DFT results

| Crystal | Symmetry | System | Method | Remark | Result | experiment |
|---|---|---|---|---|---|---|
| Mg₂Zn₂S₃Se | Cmm2, no. 35 | - | DFT-HSE06 | - | calculated minimum direct band gap 3.432 eV | - |
| Ti₂Se₃Te | P6̄m2, no. 187 | - | rSCAN | - | density of electronic states g(E) within roughly 0.4 eV on either side of the Fermi level 0.558 states/eV per atom | - |
| C₆H₅N₃OS | P2₁, no. 4 | at 6 GPa | N12 | - | calculated minimum direct band gap 2.435 eV | - |
| Ba₅As₃ | P6₃/mcm, no. 193 | - | OFR2 | - | density of electronic states g(E) within roughly 0.4 eV on either side of the Fermi level 0.360 states/eV per atom | - |
| BaZnPb₆ | P4/mmm, no. 123 | - | DFT-PBEsol | - | elastic stiffness constant C33 66.16 GPa; elastic stiffness constant C44 1.82 GPa; Poisson's ratio (Voigt–Reuss–Hill average) 0.433 | - |
| C₁₈H₁₀Br₂N₂O₄ | P2₁/c, no. 14 | at 0.5 GPa | rVV10 | - | mean atomic volume 10.7 A^3/atom | C18H10Br2N2O4 (P21/c) at ambient pressure: volume = 11.17 Å³/atom (298 K, diffraction) |
| europium dicarbide | C2/c, no. 15 | - | DFT-PBEsol | - | longitudinal wave velocity of the polycrystalline aggregate 4.128 km/s; transverse sound velocity vt of the polycrystalline aggregate 2.354 km/s; Debye characteristic temperature from elastic data 311.6 K | - |
| H₄CrO₂I₂ | Pmna, no. 53 | at 2.5 GPa | DFT-HSE06 | - | largest single-site spin moment (m_max) 3.692 Bohr magnetons; median of the energy distribution of optical transitions 9.271 eV | - |
| Rb₂GeBr₂I₂ | I4/mmm, no. 139 | - | DFT-r2SCAN | - | directionally averaged hole effective mass (harmonic mean) 0.177 mₑ | - |
| Mn₂Fe₅In | I4/mmm, no. 139 | on the lattice of Mn2Fe5Al | DFT-PBEsol | - | density of electronic states g(E) within roughly 0.2 eV on either side of the Fermi level 1.221 states/eV per atom; VRH shear modulus G 75.76 GPa; Young's modulus (Voigt–Reuss–Hill average) 208.7 GPa; elastic stiffness constant C11 432.6 GPa; elastic stiffness constant C12 130.1 GPa; elastic stiffness constant C13 285.4 GPa | - |
| LaRhIn₄Si₂ | P4/mmm, no. 123 | - | DFT-PBEsol | - | formation energy from the elements -0.36 eV per atom | - |
| CH₇F₅N₆O₂S | P1̄, no. 2 | at 1 GPa | r²SCAN+D3(BJ) | - | frequency of the lowest Γ-point optical mode (negative values denote imaginary frequencies) 44.78 cm^-1 | - |
| TiIr | P4/mmm, no. 123 | -0.8% uniaxial strain along [001] | TPSS | doubtful | strain-induced change in total energy 1.121 meV atom⁻¹ | - |
| V₆InSn | Pm3̄, no. 200 | - | DFT-r2SCAN | - | density of electronic states g(E) within roughly 0.2 eV on either side of the Fermi level 1.662 states/eV per atom | - |
| BiCrF₆ | R3̄, no. 148 | - | LDA+U | - | largest single-site spin moment (m_max) 2.811 Bohr magnetons | - |
| Ti4Al3 | P6/mmm | +2% uniaxial strain along [11-20] | OFR2 | - | density of electronic states g(E) within roughly 0.2 eV on either side of the Fermi level 0.576 states/eV per atom | - |
| cadmium zirconate | Pnma, no. 62 | at 5 GPa | DFT-HSE06 | - | distance from oxygen to the furthest atom in its first coordination sphere 2.361 Å; volume change -2.555 % | - |
| NiZn₇ | Fm3̄m, no. 225 | -1.2% biaxial strain in the (111) plane | PET-OMAD-S (machine-learned potential) | - | strain-induced change in total energy 1.659 meV atom⁻¹; average in-plane stress (tensile positive) -1.765 GPa | - |
| SrPdCuZn | R3m, no. 160 | - | DFT-r2SCAN | - | elastic stiffness constant C13 24.38 GPa; elastic stiffness constant C33 83.99 GPa; elastic stiffness constant C44 14.38 GPa; Poisson's ratio (Voigt–Reuss–Hill average) 0.310; longitudinal wave velocity of the polycrystalline aggregate 3.799 km/s; transverse sound velocity vt of the polycrystalline aggregate 1.994 km/s | - |
| Na8AgAuBr6 | Immm | - | PET-OMAD-S (machine-learned potential) | - | K0 19 GPa | - |
| CrVO4-type indium vanadate | - | +2% biaxial strain in the (001) plane | DFT-r2SCAN | - | electron effective mass m* 2.27 mₑ | - |
| NiVO₄ | Imma, no. 74 | +2.4% biaxial strain in the (001) plane | DFT-r2SCAN | - | net spin moment 0.17 Bohr magnetons per atom | - |
| C₁₆H₆S₆ | C2/c, no. 15 | at 0.5 GPa | DD-r²SCANH | - | calculated energy gap 2.56 eV | - |
| high tridymite (silica) | - | +0.75% shear strain between [11-20] and [0001] | DFT-HSE06 | doubtful | directionally averaged hole effective mass (harmonic mean) 1.410 mₑ | - |
| Zr3Ir4Ge4 | Immm | - | DFT-r2SCAN | - | formation energy from the elements -0.81 eV per atom | - |
| Hf₃CdC₂ | P6₃/mmc, no. 194 | +2.4% biaxial strain in the (11-20) plane | DFT-r2SCAN | - | calculated energy gap 0.00 eV | - |
| tellurium disulfide | P2₁2₁2₁, no. 19 | - | DFT (LDA) | - | calculated minimum direct band gap 0.844 eV | - |
| InB₂N₂As | Fmm2, no. 42 | - | LAK | doubtful: it includes the strain energy of another functional's geometry | formation energy from the elements -0.26 eV per atom | - |
| Li₃Hg₂In₃Se₈ | P4̄, no. 81 | - | PBE0 | - | calculated energy gap 2.34 eV | - |
| CaAu₂Sn₇ | I4/mmm, no. 139 | +2.25% uniaxial strain along [001] | DFT-r2SCAN | doubtful | strain-induced change in total energy 1.515 meV atom⁻¹ | - |
| SrMgAl₄ | P6/mmm, no. 191 | - | DFT (LDA) | - | formation energy from the elements -0.16 eV per atom | - |
| rubidium orthosilicate | P1̄, no. 2 | -3% uniaxial strain along [100], other dimensions held | HSE06@PBE | - | calculated energy gap 4.47 eV | - |